Calculated properties

Zr2VMo (space group R-3m)
functional: PBEsol+SOC
magnetization M: 0.00 μB per atom

Co$_{2}$FeSb (space group I4/mmm), -1% (001) biaxial strain
functional: DFT-PBEsol
magnetization M: 1.11 μB per atom

PbFeMn$_{2}$ (space group F$\bar{4}$3m)
functional: DFT-PBEsol
remark: not the ground state
magnetization M: 1.91 μB per atom

FeLaSr$_{2}$O$_{6}$ (space group Fm$\bar{3}$m)
functional: SCAN
remark: not the ground state
magnetization M: 0.30 μB per atom

In$_{2}$CoSc$_{3}$ (space group P4/mmm), +2.4% biaxial (110) strain at constant perpendicular cell length
functional: DFT (LDA)
magnetization M: 0.05 μB per atom

AlNiPt$_{2}$Co$_{2}$ (space group P4mm)
functional: DFT (LDA)
magnetization M: 0.52 μB per atom

Al$_{2}$Co$_{7}$ (space group P$\bar{3}$m1)
functional: DFT-HSE06
magnetization M: 1.43 μB per atom

Co2AlNi2 (space group C2/m)
functional: DFT-PBEsol
magnetization M: 0.65 μB per atom

Ni$_{3}$Pd$_{2}$CrP$_{3}$ (space group Amm2)
functional: DFT-r2SCAN
magnetization M: 0.22 μB per atom

Zn$_{2}$NiCo (space group P4/mmm)
functional: TM
magnetization M: 0.30 μB per atom

Ag$_{4}$CuRh (space group Pmmm)
functional: BLYP
magnetization M: 0.07 μB per atom

AuCo$_{2}$MnN (space group P4/mmm)
functional: DFT-HSE06
magnetization M: 1.50 μB per atom

NiPd5Ag2 (space group P2/m), on the lattice of Pd5PtAg2
functional: optB86b-vdW+SOC
magnetization M: 0.23 μB per atom

Pt$_{2}$Co (space group Immm)
functional: r2SCAN-L
magnetization M: 0.88 μB per atom

Ni$_{5}$Ge (space group Cmmm), using the Ni$_{5}$Si cell parameters
functional: DFT-PBEsol
magnetization M: 0.03 μB per atom

Ga$_{2}$Ni$_{4}$AgCo (space group I4/mmm)
functional: DFT-HSE06
magnetization M: 0.26 μB per atom

MnLaSbO$_{6}$ (space group P312)
functional: DFT-HSE06
magnetization M: 0.33 μB per atom

XA-type CoFe$_{2}$Si, -0.75% (001) biaxial strain
functional: HISS
remark: doubtful: the cells may be in different spin or electronic states, so their differences needn't come from the stated change
magnetization M: 1.75 μB per atom
measured: unstrained CoFe2Si (F-43m): saturation moment per atom = 1.22 μB (polycrystal, 5 K, SQUID magnetometry at 5 T)

CuSrBr$_{4}$ (space group I4/mcm)
functional: DFT-HSE06
magnetization M: 0.17 μB per atom

FeGa2S4 (space group P-42m), on the lattice of FeGa2Se4
functional: DFT-PBEsol
magnetization M: 0.57 μB per atom

IrBaGeO$_{6}$ (space group P312)
functional: rev-vdW-DF2
remark: not the ground state
magnetization M: 0.23 μB per atom

Fe$_{2}$LiSi (space group Fm$\bar{3}$m)
functional: DFT-r2SCAN
magnetization M: 1.37 μB per atom

GdTmIn (space group P63/mmc)
functional: DFT-PBEsol
magnetization M: 2.72 μB per atom

CoSiSO$_{2}$ (space group Pmc2$_{1}$), at p = 4 GPa
functional: DFT-r2SCAN
magnetization M: 0.20 μB per atom

AlCr (space group Pm$\bar{3}$m)
functional: DFT-PBEsol
remark: not the ground state
magnetization M: 1.31 μB per atom

Mn$_{2}$CaAs$_{2}$ (space group P$\bar{3}$m1), +3% (0001) biaxial strain
functional: HISS
remark: not the ground state
magnetization M: 2.00 μB per atom

Cr$_{2}$SrC$_{2}$ (space group I4/mmm)
functional: DFT-PBEsol
magnetization M: 0.13 μB per atom

GaVF$_{6}$ (space group R$\bar{3}$)
functional: DFT (LDA)
remark: doubtful: it relaxed to a cell whose proportions differ from the given one's by over 8%
magnetization M: 0.25 μB per atom

Mn$_{3}$Nb$_{2}$Sc (space group P4/mmm), at p = 4 GPa
functional: r2SCAN+SOC
remark: doubtful: the cells may be in different spin or electronic states, so their differences needn't come from the stated change
magnetization M: 1.02 μB per atom

MgCuZn2O4 (space group Pmm2, no. 25)
functional: DFT-HSE06
magnetization M: 0.12 μB per atom

CuGdO$_{2}$ (space group P6$_{3}$/mmc), -2% (0001) biaxial strain
functional: DFT-HSE06
magnetization M: 1.75 μB per atom

SnCr$_{2}$FeO$_{6}$ (space group R3)
functional: TASK
magnetization M: 0.20 μB per atom